* TiMo2TaSi4 (Pmm2): OFR2 mean density of states in a window of roughly ±0.4 eV centred on EF 0.478 states/eV per atom
* hexagonal germanium oxide, palladium at the germanium position, 1 in every 9 substituted: HSE06 lattice parameter c 5.854 Å, average bond length at the dopant site (4 nearest neighbors) 1.906 Å, ΔV_atom/V_atom 0.376 %
* Au5 Cu1 (110) (No. 123), slab thickness = 6.1 Å: AM05 surface formation energy 1.46 J/m²
* Zr3Ti2N5 (Immm), (010) surface, 4.4 Å film: r²SCAN+D3(BJ)+SOC surface formation energy 1.86 J/m²
* O6 Pt1 Sr1 Te1 (No. 149), neutral strontium self-interstitial, 27-atom cell, μi = μi(pure element): LDA (remark: doubtful: it includes the strain energy of another functional's geometry) formation enthalpy -2.15 eV
* Ca1 Mg6 Y1 (No. 123): PBEsol mean density of states in a window of roughly ±0.4 eV centred on EF 0.755 states/eV per atom
* Ga1 In3 Pt2 (No. 224): PBEsol heat of formation -0.48 eV/atom
* Cl6 In1 Sb1 (No. 149), neutral interstitial helium atom, 24-atom cell, μi = μi(pure element): mBEEF (remark: doubtful: it includes the strain energy of another functional's geometry) formation enthalpy 0.21 eV
* Ge1 La1 Rh1 (110) (No. 109), slab thickness = 4.6 Å: HISS+SOC calculated Eg 0.00 eV
* Cd3Se2Te (Cc), (010) surface, 7.6 Å film: r2SCAN calculated smallest direct gap 1.721 eV
* Ir1 Ni2 Rh1 (No. 119): r2SCAN mean density of states in a window of roughly ±0.4 eV centred on EF 1.276 states/eV per atom
* N6 Ta1 Ti2 W3 (No. 25), neutral missing nitrogen atom (next to 2 Ti and 4 W), periodic cell with 24 atoms: HSE06 mean density of states in a window of roughly ±0.4 eV centred on EF 0.147 states/eV per atom
* CsRbTl2I4 (P2/m), Sr substituting for Cs, 1 in 4: HSE06 (remark: doubtful: a hybrid seldom loses a moment, so this one has probably kept a false state from its start) calculated largest Eg near the Fermi energy 3.521 eV, calculated energy gap between occupied and unoccupied states 0.000 eV, net spin magnetic moment per cell 0.000 μB, largest local magnetic moment (spin contribution) 0.000 μB
* Cd2 Se4 Sn1 (No. 121), zinc at the cadmium position, 1 in every 10 substituted: r2SCAN a 6.057 Å, lattice parameter c 11.28 Å, average bond length at the dopant site (4 nearest neighbors) 2.475 Å, ΔV_atom/V_atom -1.546 %
* Ga3 S1 Se1 Te1, aluminum at the gallium position (next to 1 Ga, 1 S and 2 Te) in a sheet, dopant: Al, 16.7%: GLLB-SC calculated largest Eg near the Fermi energy 2.477 eV, calculated energy gap between occupied and unoccupied states 2.477 eV
* Ag1 Ru1 Ti4 (110) (No. 123), slab thickness = 4.2 Å: r2SCAN calculated Eg 0.00 eV
* Cr3 Cu2 S8 Sb1 (No. 166), neutral sulfur on the copper site, periodic cell with 28 atoms: r²SCAN+rVV10 mean density of states in a window of roughly ±0.4 eV centred on EF 0.256 states/eV per atom, spin polarisation of the electronic states near the Fermi level 19.12 %, net spin magnetic moment per cell 15.98 μB, largest local magnetic moment (spin contribution) 2.786 μB
* Ge3 Si3 V1 W2 (No. 107), indium at the germanium position (next to 1 Ge, 4 Si, 1 V and 4 W), 1 in every 12 substituted: r2SCAN substitutional energy 1.42 eV
* Cu7 Ga1 Si2 (100) (No. 139), slab thickness = 4.0 Å: BEEF-vdW mean density of states in a window of roughly ±0.2 eV centred on EF 0.341 states/eV per atom
* Au1 Cu1 Ni2 (110) (No. 99), slab thickness = 3.8 Å: PBEsol ⟨dNN⟩ 2.376 Å, separation of the film's two opposite outermost atomic planes 2.147 Å, shortest nearest-neighbor distance 2.249 Å
* F12 Mn1 Ta2, neutral missing fluorine atom (site 6 of 6) in a sheet, 30-atom cell, μi = μi(pure element): PBEsol formation enthalpy 5.59 eV
* eulytine (bismuth orthosilicate): LDA calculated largest Eg near the Fermi energy 3.879 eV, calculated energy gap between occupied and unoccupied states 3.879 eV; vs experimental value: optical gap = 4.35 eV (single crystal, transmission cut-off wavelength)
* Ni4 Si4 Ti3 (No. 12): PBE0 (remark: doubtful) calculated largest Eg near the Fermi energy 0.538 eV, calculated energy gap between occupied and unoccupied states 0.538 eV
* Cd2ZnTe3 (Pm), neutral Zn vacancy (site 1 of 2), 24-atom cell: PBEsol calculated largest Eg near the Fermi energy 0.850 eV, calculated energy gap between occupied and unoccupied states 0.000 eV